Simulation summary

When A15 IrV3 [Pm-3n, No. 223] is calculated with AM05, the longitudinal speed of sound is 6.34 km/s, the transverse speed of sound is 3.50 km/s and the Debye temperature is 489 K. In the lab, it shows a Debye temperature of 460 K (A15).
When Mg2Si [Fm-3m] is calculated with r2SCAN, the longitudinal speed of sound is 7.98 km/s, the transverse speed of sound is 5.07 km/s and the Debye temperature is 601 K. Measurements on it find a Debye temperature of 398 K.
When Pd2Si [P-62m] is calculated with PBE+D3, the longitudinal speed of sound is 5.38 km/s, the transverse speed of sound is 2.47 km/s and the Debye temperature is 335 K. When Pd2Si (P-62m) is measured, the Debye temperature is 337 K (calorimetric, low-temperature specific heat).
We ran r2SCAN+D4 on FeTe2O5Br [P21/c] and found that its longitudinal speed of sound is 3.48 km/s, its transverse speed of sound is 1.89 km/s and its Debye temperature is 235 K.
When L10 FePt [P4/mmm] is calculated with r2SCAN+D4, the longitudinal speed of sound is 4.79 km/s, the transverse speed of sound is 2.47 km/s and the Debye temperature is 339 K. In the lab, FePt (L1_0, P4/mmm) shows a Debye temperature of 340 K (correlated Debye model).
When monoclinic copper germanium sulfide is calculated with MS2, the longitudinal speed of sound is 5.31 km/s, the transverse speed of sound is 2.77 km/s and the Debye temperature is 347 K. As measured, it has a longitudinal speed of sound of 5.66 km/s (298 K, ultrasonic) and a Debye temperature of 252 K.
We ran optB86b-vdW on hcp scandium [P63/mmc, No. 194] and found that its longitudinal speed of sound is 5.71 km/s, its transverse speed of sound is 3.28 km/s and its Debye temperature is 376 K. In the lab, Sc (P63/mmc) shows a longitudinal speed of sound of 5.57 km/s, a transverse speed of sound of 3.07 km/s and a Debye temperature of 355 K (from elastic constants, from measured room-temperature elastic constants).
When ZrSiS (zirconium silicon sulfide) [P4/nmm, No. 129] is calculated with r2SCAN, the longitudinal speed of sound is 7.26 km/s, the transverse speed of sound is 4.38 km/s and the Debye temperature is 557 K.
We ran r2SCAN+rVV10 on stage-1 rubidium graphite and found that its longitudinal speed of sound is 9.05 km/s, its transverse speed of sound is 5.44 km/s and its Debye temperature is 370 K. Experimentally, it has a Debye temperature of 361.9 K (calorimetric, low-temperature calorimetry).
When bromellite (beryllium oxide) is calculated with optB86b-vdW, the longitudinal speed of sound is 11.9 km/s, the transverse speed of sound is 7.24 km/s and the Debye temperature is 1246 K. In the lab, it shows a longitudinal speed of sound of 12.391 km/s (wurtzite, 298 K, Hill average of single-crystal elastic constants, ultrasonic pulse), a transverse speed of sound of 7059 m/s, or 7.059 km/s (ceramic, 99.5% pure, density 2.86 g/cm3, goniometric acoustic velocity) and a Debye temperature of 1173 K.
When Al3CeNi2 [P6/mmm, No. 191] is calculated with PBE, the longitudinal speed of sound is 6.01 km/s, the transverse speed of sound is 3.53 km/s and the Debye temperature is 459 K.
When hexagonal close-packed thulium is calculated with rev-vdW-DF2, the longitudinal speed of sound is 3.07 km/s, the transverse speed of sound is 1.82 km/s and the Debye temperature is 195 K. Experiment gives it a longitudinal speed of sound of 3.02 km/s, a transverse speed of sound of 1.809 km/s (293 K) and a Debye temperature of 200 K (0 K, from elastic constants).
We ran BEEF-vdW on LiSn2As2 [R-3m] and found that its longitudinal speed of sound is 3.08 km/s, its transverse speed of sound is 1.61 km/s and its Debye temperature is 170 K.
When rock-salt calcium oxide is calculated with PBE, the longitudinal speed of sound is 7.86 km/s, the transverse speed of sound is 4.74 km/s and the Debye temperature is 646 K. When it is measured, the longitudinal speed of sound is 8.211 km/s (rock salt, single crystal, 298 K, Hill average from single-crystal constants, ultrasonic pulse), the transverse speed of sound is 4.92 km/s (rock salt, 298 K, Hill average of single-crystal constants, ultrasonic pulse) and the Debye temperature is 670 K (298 K, from elastic constants).
When chalcopyrite cadmium tin arsenide is calculated with BEEF-vdW, the longitudinal speed of sound is 3.72 km/s, the transverse speed of sound is 2.04 km/s and the Debye temperature is 215 K. Measurements on it find a transverse speed of sound of 2.06 km/s and a Debye temperature of 234 K (from lattice thermal conductivity and specific heat near 4 K).
When zinc-blende gallium antimonide [F-43m, No. 216] is calculated with BLYP, the longitudinal speed of sound is 3.78 km/s, the transverse speed of sound is 2.31 km/s and the Debye temperature is 238 K. Measurements on GaSb (F-43m) find a longitudinal speed of sound of 4.26 km/s (298 K), a transverse speed of sound of 2.52 km/s and a Debye temperature of 265 K.
When kagome Fe3Sn2 is calculated with vdW-DF3-opt2, the longitudinal speed of sound is 4.77 km/s, the transverse speed of sound is 2.67 km/s and the Debye temperature is 351 K.
When HgCr2Se4 (mercury chromium selenide) [Fd-3m, No. 227] is calculated with AM05, the longitudinal speed of sound is 3.94 km/s, the transverse speed of sound is 1.92 km/s and the Debye temperature is 228 K. In the lab, it shows a Debye temperature of 540 K (spinel, high temperature range).
When NiTa2O6 (nickel tantalate) [P42/mnm, No. 136] is calculated with r2SCAN+D4, the longitudinal speed of sound is 6.32 km/s, the transverse speed of sound is 3.35 km/s and the Debye temperature is 487 K.
When skutterudite iridium triantimonide is calculated with optB86b-vdW, the longitudinal speed of sound is 4.49 km/s, the transverse speed of sound is 2.59 km/s and the Debye temperature is 290 K. When IrSb3 (Im-3) is measured, the longitudinal speed of sound is 4675 m/s (skutterudite, 298 K, ultrasonic), the transverse speed of sound is 2.717 km/s (skutterudite, 298 K, ultrasonic) and the Debye temperature is 303 K (skutterudite).
We ran r2SCAN+D3 on half-Heusler MnNiSb [F-43m] and found that its longitudinal speed of sound is 4.99 km/s, its transverse speed of sound is 2.74 km/s and its Debye temperature is 355 K. In the lab, it shows a Debye temperature of 312 K (bulk value, inelastic neutron scattering).
When alunite (Al3H6KO14S2) is calculated with rVV10, the longitudinal speed of sound is 7.08 km/s, the transverse speed of sound is 4.37 km/s and the Debye temperature is 668 K.
When matlockite-type barium fluorochloride is calculated with r2SCAN, the longitudinal speed of sound is 4.04 km/s.
When 1T-chromium ditelluride [P-3m1, No. 164] is calculated with revPBE+D3 (remark: D3 may have made this false), the longitudinal speed of sound is 3.55 km/s, the transverse speed of sound is 1.97 km/s and the Debye temperature is 224 K.
When Laves phase Bi2Cs [Fd-3m, No. 227] is calculated with rVV10, the longitudinal speed of sound is 2.38 km/s, the transverse speed of sound is 1.17 km/s and the Debye temperature is 114 K. In experiments on it, the Debye temperature is 123 K (single crystal, calorimetric, low-temperature specific heat).
We ran PBE+D3 on chalcopyrite copper indium telluride and found that its longitudinal speed of sound is 3.54 km/s, its transverse speed of sound is 1.80 km/s and its Debye temperature is 192 K. Experimentally, it has a longitudinal speed of sound of 3.52 km/s (at room temperature, by ultrasonic pulse-echo, on a polycrystal), a transverse speed of sound of 1.85 km/s (at room temperature, by ultrasonic pulse-echo, on a polycrystal) and a Debye temperature of 197.5 K (polycrystal, from elastic constants, pulse-echo overlap sound velocities).
When diamond cubic silicon [Fd-3m, No. 227] is calculated with revPBE, the longitudinal speed of sound is 8.66 km/s, the transverse speed of sound is 5.25 km/s and the Debye temperature is 627 K. When it is measured, the longitudinal speed of sound is 8433 m/s, or 8.433 km/s (diamond structure), the transverse speed of sound is 5.5 km/s and the Debye temperature is 645 K (cubic, single crystal).
We ran r2SCAN+rVV10 on berthierite (FeS4Sb2) and found that its longitudinal speed of sound is 3.98 km/s, its transverse speed of sound is 2.31 km/s and its Debye temperature is 270 K. Measurements on FeS4Sb2 (Pnma) find a Debye temperature of 247 K (orthorhombic berthierite, ceramic, calorimetric, heat capacity below 6 K).
We ran RPBE on Ga4Mn [Im-3m, No. 229] and found that its longitudinal speed of sound is 5.11 km/s, its transverse speed of sound is 3.11 km/s and its Debye temperature is 390 K. In the lab, Ga4Mn (Im-3m) shows a Debye temperature of 389 K (cubic PtHg4 type, calorimetric, relaxation calorimetry).
When cubic nickel oxide is calculated with AM05, the longitudinal speed of sound is 6.67 km/s, the transverse speed of sound is 3.19 km/s and the Debye temperature is 510 K. When NiO (Fm-3m) is measured, the longitudinal speed of sound is 6.58 km/s (298 K), the transverse speed of sound is 3.68 km/s (293 K) and the Debye temperature is 579 K (298 K, from elastic constants, sound velocities).
We ran MS2 on rock-salt silver chloride and found that its longitudinal speed of sound is 3.23 km/s, its transverse speed of sound is 1.13 km/s and its Debye temperature is 135 K. Measurements on it find a longitudinal speed of sound of 3.132 km/s (rock salt, 293 K, Hill average of single-crystal constants, ultrasonic pulse), a transverse speed of sound of 1.206 km/s (rock salt, 300 K, Hill average of single-crystal constants, ultrasonic pulse) and a Debye temperature of 180 K (calorimetric, Debye fit near T = 0.3 theta).
When TlGaTe2 (thallium gallium telluride) [I4/mcm, No. 140] is calculated with rVV10, the longitudinal speed of sound is 2.59 km/s, the transverse speed of sound is 1.42 km/s and the Debye temperature is 147 K. Experiment gives TlGaTe2 (I4/mcm) a Debye temperature of 155 K (TlSe type).